- Be1 Li2 O4 Si1 in Pmn2$_{1}$, no. 31: r²SCAN magnetic moment per atom 0.0 μB/atom
- Ba2BiTaO6 in I4/m: r²SCAN density 8.01 g/cc, energy above the lowest-energy combination of other phases 11 meV atom⁻¹, cohesive energy (E$_{coh}$) 5.91 eV atom⁻¹
- ordered Na$_{0.5}$Li$_{0.5}$BaF$_{3}$ in Fm$\bar{3}$m, no. 225: PBE density 4.89 g/cc, energy above the lowest-energy combination of other phases 84 meV atom⁻¹, cohesive energy (E$_{coh}$) 4.73 eV atom⁻¹
- gamma-Si3N4 in Fd-3m: PBE bulk elastic modulus 293 GPa [lab value: bulk modulus = 300 GPa (cubic spinel, isentropic, Birch-Murnaghan fit to shock data, zero-pressure density assumed, shock Hugoniot measurement)]
- F6 Na2 Rb1 Sc1 in R3c, no. 161: LDA density 3.49 g/cc
- Bi1 O4 V1 in P2$_{1}$/m, no. 11: r²SCAN average volume per atom 15 A^3/atom [lab value: Bi1 O4 V1 (Pbcn): volume = 13.46 Å³/atom (diffraction)]
- Au1 Mn8 Pd1 in P4/mmm, no. 123: r²SCAN largest atomic magnetic moment 3.96 μ_B, net magnetization 0.00 T, abs((N_↑ − N_↓)/(N_↑ + N_↓)) at E$_{F}$ 0.0 %, energy by which FM order is favored over the best competing order -235 meV per magnetic atom
- Br6 Cu1 Li1 Ti1 in P1, no. 1: DD-r²SCANH with spin-orbit coupling calculated band gap 1.9 eV
- Cu2 S2 Tl1 in I4/mmm, no. 139: r²SCAN average volume per atom 19 A^3/atom [lab value: volume = 19.09 Å³/atom (diffraction)]
- Fe3TiO6 in R3: r²SCAN density 5.10 g/cc, cohesive energy (E$_{coh}$) 5.69 eV atom⁻¹
- NaNb3Se6 in P6322: r²SCAN+rVV10 average volume per atom 24 A^3/atom
- Ho2S3 in R-3: r²SCAN density 5.47 g/cc, energy above the lowest-energy combination of other phases 26 meV atom⁻¹ [lab value: Ho2S3 (monoclinic, P21/m): density = 5.92 g/cm³]
- Cs2 H4 Mg1 in I4/mmm, no. 139: PBE average volume per atom 20 A^3/atom [lab value: Cs2 H4 Mg1 (Pnma): volume = 23.59 Å³/atom (diffraction)]
- As2 Ge1 Ni1 O6 in R3, no. 146: r²SCAN+rVV10 calculated band gap 2.8 eV
- Be2 Cr1 H1 O4 in P$\bar{3}$m1, no. 164: HSE06 calculated band gap 5.3 eV
- Bi3Sb in R3m: HSE06 calculated band gap 0.0 eV